K5CuAs2 (P6_3/mmc) | r²SCAN+rVV10 | volume per atom: 32.6 A^3/atom; vs experiment: volume 29.38 Å³/atom (diffraction)
PbCuVO4(OH) (Pnma) | r²SCAN | volume per atom: 11.9 A^3/atom; vs experiment: volume 12.01 Å³/atom (diffraction)
Nb4C2AsP (P-6m2) | r²SCAN | volume per atom: 14.0 A^3/atom
HfRhPdIn (F-43m) | r²SCAN | volume per atom: 17.1 A^3/atom
Pb2BiFeO6 (C2/m) | r²SCAN+U | volume per atom: 13.5 A^3/atom
La3Ni4Al7 (C2/m) | r²SCAN | volume per atom: 18.3 A^3/atom
Rh6Al5Si (Immm) | r²SCAN | volume per atom: 13.1 A^3/atom
C18H14AuCl2PS (P-1) | r²SCAN+rVV10 | volume per atom: 11.7 A^3/atom
LiBa2Ag4Al5 (Amm2) | r²SCAN | volume per atom: 22.1 A^3/atom
C2H3N3O5SZn2 (Pnma) | r²SCAN+rVV10 | volume per atom: 10.5 A^3/atom; vs experiment: volume 10.74 Å³/atom (90 K, diffraction)
Ti3MnAl2 (Cmmm) | r²SCAN | volume per atom: 15.0 A^3/atom
YZrPb (P4/nmm) | r²SCAN | volume per atom: 26.9 A^3/atom
MgSeO4 (Cmce) | r²SCAN | volume per atom: 11.7 A^3/atom
SrPtIn (P2_1/m) | r²SCAN | volume per atom: 24.5 A^3/atom
Sr2Ir2In (C2/c) | r²SCAN | volume per atom: 24.9 A^3/atom
Ba2Cu2PuS5 (C2/m) | r²SCAN | volume per atom: 23.3 A^3/atom